DFT results

1. thallium niobium sulfide Tl4Nb2S11 in No. 2: r²SCAN+D4 volume 26.2 Å³ per atom [observed: volume = 25.44 Å³/atom (diffraction)]
2. InP2Se6Tl in No. 2: r²SCAN0 lattice constant a 6.497 Å, lattice constant b 7.847 Å, lattice constant c 12.246 Å, cell angle α 101.84 degrees, cell angle β 93.52 degrees, cell angle γ 111.38 degrees
3. wurtzite-derived N3PZn2: HSEsol calculated least direct gap 5.08 eV
4. platinum selenide PtSe2 in No. 164: r²SCAN+D4 lattice constant a 3.725 Å, lattice constant c 5.384 Å [observed: a = 3.724, c = 5.062 Å (trigonal, C6)]
5. europium bismuth tungsten oxide EuBiW2O9 in No. 62: r²SCAN0 net magnetic moment 0.46 μB per atom
6. spessartine garnet Al2Mn3O12Si3: AM05 lattice constant a 11.627 Å [observed: a = 11.61 Å (spessartine (garnet), 298 K)]
7. XA-type CoFe2Si: RPBE volume 11.2 Å³ per atom
8. orthorhombic Ag2O4S: PBE0 calculated band gap 3.85 eV [observed: band gap = 3.86 eV (orthorhombic, powder, 300 K, UV-vis-NIR diffuse reflectance)]
9. vacancy-ordered double perovskite Rb2TeBr6 in Fm-3m: LAK lattice constant a 10.833 Å [observed: a = 10.713 Å (X-ray diffraction)]
10. Pt-Hg compound PtHg in No. 123: rev-vdW-DF2 volume 17.7 Å³ per atom [observed: volume = 16.88 Å³/atom (diffraction)]
11. BKO2 in No. 167: AM05 volume 14.7 Å³ per atom [observed: volume = 14.37 Å³/atom (diffraction)]
12. Sc5Ga3 in P63/mcm: PET-MAD (a learned potential that was trained on r²SCAN), at its own relaxed structure and not DFT's volume 21.2 Å³ per atom
13. gallium tin sulfide Ga4SnS7 in No. 7: MS2 formation energy -0.70 eV per atom
14. antifluorite Mg2Pb: BLYP elastic constant C33 53.2 GPa, elastic constant C44 24.4 GPa, elastic constant C66 24.4 GPa [observed: C44 = 30.9 GPa]
15. corundum-type Mg4Ta2O9 in P-3c1: r²SCAN, corrected for spin-orbit coupling formation energy -3.10 eV per atom
16. L12 LaPd3 in Pm-3m: PET-OMat (a learned potential that was trained on PBE), at its own relaxed structure and not DFT's formation energy -0.81 eV per atom
17. P2S6Sn in No. 146: GGA-PBEsol formation energy -0.30 eV per atom
18. barium strontium titanium oxide Ba3Sr2Ti5O15 in No. 12: GGA-PBEsol formation energy -3.23 eV per atom
19. barium samarium titanium oxide BaSm2Ti4O12 in No. 6: r²SCAN0 (remark: 4f levels left out) calculated least direct gap 4.90 eV
20. geversite (PtSb2), single point on the r2SCAN geometry: HISS calculated band gap 0.15 eV [observed: band gap = 0.1 eV (indirect, approximate, optical absorption)]
21. beta-Mo2N: revPBE+D3 elastic constant C33 437 GPa, elastic constant C44 53.3 GPa, elastic constant C66 162 GPa
22. orthorhombic LaO3Sc: r²SCAN cohesive energy 7.12 eV per atom
23. sapphire (Al2O3), single point on the r2SCAN geometry: r²SCAN with independent particles and G0W0's gap, at long wavelengths refractive index 1.66, birefringence 0.00901 [observed: refractive index = 1.77 (sapphire, visible), size of the birefringence = 0.008 (sapphire, single crystal, at 1053 nm)]
24. B2CLuNi2 in No. 139: r²SCANh isotropic shear modulus 81.2 GPa, isotropic Young's modulus 215 GPa, isotropic Poisson's ratio 0.325, elastic constant C11 302 GPa, elastic constant C12 169 GPa, elastic constant C13 147 GPa [observed: C11 = 293.9 GPa (77 K, ultrasonic phase method), C12 = 163.4 GPa (77 K, ultrasonic phase method)]
25. mercury fluoride HgF2 in No. 225: MS2 volume 14.2 Å³ per atom [observed: volume = 14.17 Å³/atom (diffraction)]
26. cesium manganese bromide CsMnBr3 in No. 194: HSE06+D3 isotropic shear modulus 7.53 GPa, isotropic Young's modulus 19.7 GPa, isotropic Poisson's ratio 0.310, elastic constant C11 32.7 GPa, elastic constant C12 11.2 GPa, elastic constant C13 6.1 GPa
27. ErPt3 in Pm-3m: HSEsol volume 16.3 Å³ per atom [observed: volume = 16.63 Å³/atom (diffraction)]
28. sphalerite-type CdTe, lattice parameters and atomic positions from r2SCAN+rVV10: r²SCAN+rVV10 with independent particles and G0W0's gap electronic permittivity 6.89 [observed: electronic permittivity = 7.1 (zincblende, 300 K)]
29. cubic perovskite BaIrO3: HSEsol spin moment of Ir 0.46 μB
30. silver telluride AgTe in No. 62, lattice parameters and atomic positions from r2SCAN+rVV10: B3LYP calculated band gap 1.19 eV [observed: band gap = 0.73 eV (orthorhombic)]
31. corundum-type O3V2: revTPSS formation energy -2.33 eV per atom [observed: formation enthalpy = -290 kcal/mol (298 K)]
32. K2Ca(CO3)2 in R-3m: B3LYP elastic constant C33 47.2 GPa, elastic constant C44 13.6 GPa, elastic constant C66 39.6 GPa